DFT results

LiNb5O8 (P21/c)
functional: r2SCAN meta-GGA
theoretical smallest valence-to-conduction band separation at the same k-point: 0.10 eV

Al2Te3 (Cc)
functional: HSE06 hybrid DFT
theoretical smallest valence-to-conduction band separation at the same k-point: 2.25 eV
theoretical energy gap including spin-orbit interaction: 1.99 eV
lab value: Al2Te3 (hexagonal, P63mc): band gap 2.3 eV; Al2Te3 (phase not stated): band gap 2.5 eV

CuORb (I4/mmm)
functional: HSE06 hybrid DFT
theoretical smallest valence-to-conduction band separation at the same k-point: 2.69 eV
theoretical energy gap including spin-orbit interaction: 2.67 eV
D_calc: 4.09 g/cc
E_hull (compound itself excluded from the hull): -57 meV/atom

AsNaO5Sn (C2/c)
functional: HSE06 hybrid DFT
theoretical smallest valence-to-conduction band separation at the same k-point: 4.20 eV
theoretical energy gap including spin-orbit interaction: 4.18 eV
D_calc: 4.79 g/cc
E_hull (compound itself excluded from the hull): -16 meV/atom

Hg2BeTe3 (Cc)
functional: HSE06 hybrid DFT
theoretical smallest valence-to-conduction band separation at the same k-point: 1.10 eV
theoretical energy gap including spin-orbit interaction: 0.82 eV

AsSi (P-3m1)
functional: HSE06 hybrid DFT
theoretical smallest valence-to-conduction band separation at the same k-point: 2.18 eV
lab value: AsSi (C2/m): band gap 1.45 eV (powder, diffuse reflectance)

AuRb3Sn4 (Pmmn)
functional: HSE06 hybrid DFT
theoretical smallest valence-to-conduction band separation at the same k-point: 1.23 eV
theoretical energy gap including spin-orbit interaction: 0.95 eV

CaNi4O8 (R-3m)
functional: r2SCAN meta-GGA
theoretical smallest valence-to-conduction band separation at the same k-point: 0.31 eV

Ag2CdSiS4 (Pmn21)
functional: HSE06 hybrid DFT
theoretical smallest valence-to-conduction band separation at the same k-point: 2.20 eV
theoretical energy gap including spin-orbit interaction: 2.20 eV
lab value: band gap 2.56 eV (powder, diffuse reflectance)

MgMo2O7 (P21/c)
functional: HSE06 hybrid DFT
theoretical smallest valence-to-conduction band separation at the same k-point: 5.31 eV
D_calc: 3.35 g/cc
E_hull (compound itself excluded from the hull): 8 meV/atom

Ba6ZrO8 (Fm-3m)
functional: HSE06 hybrid DFT
theoretical smallest valence-to-conduction band separation at the same k-point: 4.00 eV

Hf7HgO16Sr (R3)
functional: PBE0
theoretical smallest valence-to-conduction band separation at the same k-point: 4.51 eV
D_calc: 9.58 g/cc
E_hull (compound itself excluded from the hull): 41 meV/atom

CdInSbTe (Pmn21)
functional: HSE06+D3
theoretical smallest valence-to-conduction band separation at the same k-point: 1.04 eV
D_calc: 5.92 g/cc

Ag2CdGeSe3Te (Cm)
functional: HSE06 hybrid DFT
theoretical smallest valence-to-conduction band separation at the same k-point: 0.70 eV

AsCuO4Pb (P-1)
functional: r2SCAN meta-GGA
theoretical smallest valence-to-conduction band separation at the same k-point: 2.31 eV

Ca3N2 (C2/m)
functional: HSE06 hybrid DFT
theoretical smallest valence-to-conduction band separation at the same k-point: 2.53 eV
lab value: Ca3N2 (α, anti-bixbyite, Ia-3): band gap 1.55 eV